monoclinic GeSi₅N₈ (Pm), neutral Kr interstitial (Krᵢ), periodic cell with 28 atoms; PBE0; theoretical widest gap near the Fermi level: 6.378 eV; theoretical gap between filled and empty levels: 6.378 eV
alpha-quartz SiO2 (P3221), neutral O interstitial, 27-atom cell; GGA-PBEsol; theoretical widest gap near the Fermi level: 4.641 eV; theoretical gap between filled and empty levels: 4.641 eV; vs lab value: undoped SiO2 (quartz, P3121): band gap 9.0 eV (approximate)
monoclinic Lu₂TaNbO₈ (P2), neutral O vacancy (VO) (site 4 of 4), periodic cell with 24 atoms; GGA-PBEsol; theoretical widest gap near the Fermi level: 2.573 eV; theoretical gap between filled and empty levels: 0.690 eV
MoSTe, nanosheet; HSE; theoretical widest gap near the Fermi level: 1.547 eV; theoretical gap between filled and empty levels: 1.547 eV
rhombohedral Ga₇P₄As₃ (R3), Ga-site In (InGa) (site 1 of 3), 1/14 substitution; PBE+D3(BJ); theoretical widest gap near the Fermi level: 1.139 eV; theoretical gap between filled and empty levels: 1.139 eV
tetragonal Al₂PAs (P-4m2), neutral P-on-Al antisite defect (PAl), periodic cell with 32 atoms; HSE03; theoretical widest gap near the Fermi level: 0.880 eV; theoretical gap between filled and empty levels: 0.273 eV
anatase-type SnO2 (I41/amd), N substituting for O, 1 in 20; r²SCAN; theoretical widest gap near the Fermi level: 2.076 eV; theoretical gap between filled and empty levels: 2.076 eV; vs lab value: undoped SnO2 (rutile, P42/mnm): band gap 3.7 eV (0 K)
ScInAl2N4 (R3m); B3LYP; theoretical widest gap near the Fermi level: 3.137 eV; theoretical gap between filled and empty levels: 3.137 eV
greenockite (CdS); HSE06@PBE; theoretical widest gap near the Fermi level: 2.200 eV; theoretical gap between filled and empty levels: 2.200 eV; vs lab value: band gap 2.42 eV (hexagonal)
hexagonal LaCl3 (P63/m), neutral La vacancy, 24-atom cell; r²SCAN; theoretical widest gap near the Fermi level: 3.944 eV; theoretical gap between filled and empty levels: 0.000 eV; vs lab value: undoped LaCl3 (P63/m): band gap 7.0 eV
orthorhombic TaSbO₅ (Amm2), neutral Ta vacancy (VTa), periodic cell with 28 atoms; GGA-PBEsol (remark: doubtful: the moment doesn't fit the electron count, so bands are partly filled on this k-mesh); theoretical widest gap near the Fermi level: 1.324 eV; theoretical gap between filled and empty levels: 0.000 eV
zinc-blende MgSe (F-43m); HSE06@PBE; theoretical widest gap near the Fermi level: 3.561 eV; theoretical gap between filled and empty levels: 3.561 eV; vs lab value: band gap 4.05 eV (zinc blende, 300 K)
In3GaO6 (R3), Al substituting for Ga, 1 in 4; GGA-PBE; theoretical widest gap near the Fermi level: 1.237 eV; theoretical gap between filled and empty levels: 1.237 eV
orthorhombic PbAl₂S₄ (Cccm), Al-site Zn (ZnAl), 1/8 substitution; rSCAN; theoretical widest gap near the Fermi level: 2.938 eV; theoretical gap between filled and empty levels: 0.000 eV
trigonal Sr₂PH (P3m1), Sr-site Ca (CaSr) (6-fold site), 1/18 substitution; HSE06@PBE; theoretical widest gap near the Fermi level: 2.348 eV; theoretical gap between filled and empty levels: 2.348 eV
orthorhombic RbNa₂BO₃ (Pmmn); HSE06@PBE; theoretical widest gap near the Fermi level: 4.933 eV; theoretical gap between filled and empty levels: 4.933 eV
monoclinic InGaPAs (Cm); HSE06+D3(BJ); theoretical widest gap near the Fermi level: 0.870 eV; theoretical gap between filled and empty levels: 0.870 eV
BaSrTi2O6 (R3m), neutral Sr interstitial, 30-atom cell; GGA-PBE; theoretical widest gap near the Fermi level: 2.173 eV; theoretical gap between filled and empty levels: 0.000 eV; vs lab value: Ba0.5Sr0.5TiO3 (alloy, Pm-3m): optical gap 3.2 eV (film, spin-coated at 8000 rpm on Si, annealed at 850 C, Tauc plot from reflectance)
monoclinic FeOCl (P2/c), Cl-site S (SCl), 1/12 substitution; r2SCAN+rVV10; theoretical widest gap near the Fermi level: 0.651 eV; theoretical gap between filled and empty levels: 0.000 eV; vs lab value: undoped FeOCl (Pmmn): band gap 1.9 eV
MoSSe, Se-site Cl (ClSe) in a sheet, x_Cl = 25%; HSE (remark: doubtful: the moment doesn't fit the electron count, so bands are partly filled on this k-mesh); theoretical widest gap near the Fermi level: 0.989 eV; theoretical gap between filled and empty levels: 0.000 eV; net spin moment of the cell: 0.556 μB; largest spin moment on one atom: 0.320 μB
Ge3Si3N8 (C2), neutral Ge vacancy (site 1 of 2), 28-atom cell; GGA-PBEsol (remark: doubtful); theoretical widest gap near the Fermi level: 2.036 eV
tetragonal Hf₂SnSiO₈ (I-4m2); HSE06@PBE; theoretical widest gap near the Fermi level: 5.358 eV; theoretical gap between filled and empty levels: 5.358 eV
rhombohedral Y₃Sc₄N₇ (R3m), Sc-site Al (AlSc) (site 2 of 4), 1/12 substitution; PBE0; theoretical widest gap near the Fermi level: 1.622 eV; theoretical gap between filled and empty levels: 1.622 eV
trigonal In₂GaAlN₄ (P3m1); GGA-PBEsol; theoretical widest gap near the Fermi level: 0.562 eV; theoretical gap between filled and empty levels: 0.562 eV
trigonal AlSb (P3m1), neutral Al vacancy (VAl), biaxial ε∥ = +2.25% on (0001), 36 atoms/cell; r2SCANh; theoretical widest gap near the Fermi level: 0.670 eV; theoretical gap between filled and empty levels: 0.382 eV; net spin moment of the cell: 3 μB; largest spin moment on one atom: 0.246 μB; vs lab value: undoped AlSb (F-43m): band gap 1.62 eV (300 K)
triclinic WSeS (P-1); HSE; theoretical widest gap near the Fermi level: 1.389 eV; theoretical gap between filled and empty levels: 1.389 eV; vs lab value: WSeS (P3m1): optical gap 1.84 eV (film, 1 layer, photoluminescence band centre)
rhombohedral Al₂Te₃ (R3), neutral Te vacancy (VTe) (site 1 of 4), periodic cell with 30 atoms; HSE06@PBE; theoretical widest gap near the Fermi level: 1.330 eV; theoretical gap between filled and empty levels: 1.330 eV; vs lab value: undoped Al2Te3 (phase not stated): band gap 2.4 eV
trigonal Pb₂CdS₂Se (P-3m1), neutral S vacancy (VS), periodic cell with 24 atoms; GGA-PBEsol; theoretical widest gap near the Fermi level: 0.339 eV; theoretical gap between filled and empty levels: 0.046 eV
WTe2, neutral W-on-Te antisite in a sheet, 36-atom cell; HSE; theoretical widest gap near the Fermi level: 0.640 eV; theoretical gap between filled and empty levels: 0.379 eV; net spin moment of the cell: 2 μB; largest spin moment on one atom: 1.080 μB
ZrPtS₂Se₂, nanosheet; HSE; theoretical widest gap near the Fermi level: 1.324 eV; theoretical gap between filled and empty levels: 1.324 eV
orthorhombic InAl₂N₃ (Cmc2₁), Al-site Si (SiAl) (site 2 of 2), 1/8 substitution; DFT-LDA; theoretical widest gap near the Fermi level: 1.558 eV; theoretical gap between filled and empty levels: 0.000 eV
monoclinic YSc₄In₂N₇ (Cm), neutral N vacancy (VN) (next to 2 In and 4 Sc), periodic cell with 28 atoms; GGA-PBE; theoretical widest gap near the Fermi level: 0.490 eV; theoretical gap between filled and empty levels: 0.000 eV